Compound; Space group; Case; Functional; Remark; Result; experiment
CoFeGa2Mn8; P-1, no. 2; -; DFT-PBEsol; doubtful; volume 11 Å³ per atom; -
Hg2GeTe4; I-4; -; DFT-HSE06; -; volume 33 Å³ per atom; -
AuInS2; R-3m, no. 166; -; DFT-HSE06; -; computed band gap 1.8 eV; -
AlInN2; R-3m, no. 166; -; DSH; -; computed band gap 3.1 eV; Al0.5In0.5N (alloy, wurtzite, P63mc): optical gap 2.56 eV (film, sputtered on sapphire, degenerate n-type 10^20-10^21 cm-3, Burstein-Moss shifted)
Au6Ca2LiMg3; Cmmm, no. 65; -; DFT-PBEsol; doubtful: it relaxed to a cell whose proportions differ from the given one's by over 8%; "density of states within about 0.4 eV of the Fermi level 0.339 states/eV per atom; highest zone-centre vibration of the computed cell 287.7 cm⁻¹; energy of mixing from CaMgAu2 and LiMgAu2 in the P4/mmm structure 20.70 meV/atom"; -
Ge2Si; I4_1/amd, no. 141; +1% isotropic strain within the (110) plane; sX-LDA; -; computed smallest direct gap 0.685 eV; -
Pt8Zr; I4/mmm, no. 139; -; DFT-r2SCAN; -; "lattice constant a 8.442 Å; lattice constant c 3.970 Å; density 19.39 g/cm³; mean distance to the nearest neighbour 2.795 Å; mean distance from Pt to its 12 nearest neighbours 2.814 Å"; a = 8.413, c = 3.955 Å (polycrystal, X-ray diffraction at room temperature)
Hf2S6Sn; P-3m1, no. 164; under 1 GPa; DFT (LDA); -; computed band gap 0.5 eV; -
Rb2TiBr2Cl4; I4/mmm; -; PET-OMAD-S (machine-learned potential); -; "shear modulus (Hill average) 7.19 GPa; Young's modulus (Hill average) 18.28 GPa; highest zone-centre vibration of the computed cell 330.1 cm⁻¹; energy of mixing from Rb2TiBr6 and Rb2TiCl6 in the Fm-3m structure 1.646 meV/atom; Poisson's ratio (Hill average) 0.272; longitudinal speed of sound in a polycrystal 2.610 km/s"; -
CoPt2Ni; P2/m; -1.2% biaxial strain in the (001) plane; WC; -; net moment 0.8 μB per atom; -
GaI4In3Te4; P1, no. 1; -; HSE06+D3(BJ); -; energy of formation -0.6 eV per atom; -
K2Li4BiSb; Pmm2; -1.5% uniaxial strain along [001]; DFT-r2SCAN; without LO-TO splitting; top optical phonon 392 cm⁻¹; -
CoIr3Sc6Sn2; I4mm, no. 107; -; DFT-HSE06; doubtful; energy of formation -0.9 eV per atom; -
Co2Ir3; I4/mmm, no. 139; -; DFT-HSE06; -; net moment 1.0 μB per atom; -
NiSbSc2; Amm2, no. 38; constrained to the Sc2NiAs lattice; PET-OMat-S (machine-learned potential); without LO-TO splitting; top optical phonon 299 cm⁻¹; -
ILaN2Th; P2_1/m, no. 11; under 1 GPa; HISS+SOC; -; computed band gap 3.3 eV; -
lanthanum yttrium oxide; P3m1, no. 156; (0001) plane strained biaxially by -2.25%, remaining dimensions unchanged; sX-LDA; -; computed smallest direct gap 5.808 eV; -
Ca2S3Y; P-3m1, no. 164; uniaxial strain ε = -3% along [0001]; DFT-PBEsol; without LO-TO splitting; top optical phonon 310 cm⁻¹; -
Al5GaN6; P3m1, no. 156; uniaxial strain ε = -3% along [0001]; DFT-HSE06; -; computed smallest direct gap 4.867 eV; -
NbTi3C4; Pmmm; -; DFT-HSE06; doubtful: it includes the strain energy of another functional's geometry; energy of formation -1.0 eV per atom; -
Ag2As2MgZn; P-4m2, no. 115; -; GAM; -; energy of formation 0.2 eV per atom; -
bismuth ferrite; R-3c, no. 167; -; DFT-HSE06; doubtful: it includes the strain energy of another functional's geometry; energy of formation -1.3 eV per atom; -
Ag3Sb; Pmmn, no. 59; -; DFT-HSE06; -; volume 20 Å³ per atom; volume 19.03 Å³/atom (diffraction)
AlInN4Sc2; R3m, no. 160; +1.5% isotropic strain within the (0001) plane; DD-r²SCANH; -; computed band gap 2.1 eV; -